PBEsol run on Y4Ag (I4/m), neutral Ag interstitial, 25-atom cell finished: DOS within ~0.4 eV of EF = 1.276 states/eV per atom
PBEsol run on Pb5SnS6 (P2/m), (110) surface, 10.8 Å film finished: surface energy = 0.4 J/m^2
HSE06 run on CsLa2CuSe4 (Cmcm), antimony on the selenium site (Sb_Se) (next to 1 Cu), 1 in 16 (remark: doubtful) finished: calculated maximum gap around the Fermi energy = 0.712 eV
HSE06 run on La2ScPd4Sb3 (C222), K substituting for La, 1 in 6 finished: DOS within ~0.4 eV of EF = 0.365 states/eV per atom
r2SCAN run on Ca6YSe8 (Fm-3m) finished: a-axis lattice constant = 11.83 Å
PBEsol run on Y3Co7Ni2 (C2/m), neutral Co vacancy (6-fold site), 36-atom cell, from the pure elements (remark: doubtful: it relaxed to a cell whose proportions differ from the given one's by over 8%) finished: E_f = 1.6 eV
HISS+SOC run on Pb5CdS6(010) surface (C2/m), 12.3 Å film finished: IP = 5.2 eV
PBEsol0 run on Cd6Zn2S2AsSe5 (Pm), close pair (remark: doubtful: the k-mesh, or the interpolation on it, may be too coarse) finished: total spin moment per cell = 0.500 Bohr magnetons, maximum local spin moment = 0.071 Bohr magnetons
PBEsol run on RhAl3S6(11-20) surface (R-3), 6.0 Å film finished: IP = 6.1 eV
HSE06 run on Sc2S3(001) surface (Fddd), 5.5 Å film finished: calculated band gap Eg = 2.6 eV; vs expt.: Sc2S3 (Fddd): optical gap = 2.53 eV (at an unstated temperature, by diffuse reflectance, on a powder)
r2SCAN run on Sr2CaAu (Pnma), (010) surface, 5.2 Å film finished: surface energy = 0.5 J/m^2
r²SCAN+D3(BJ) run on Pt5S4Se5Te (P3m1) finished: a-axis lattice constant = 3.684 Å, cell parameter along the c axis = 26.03 Å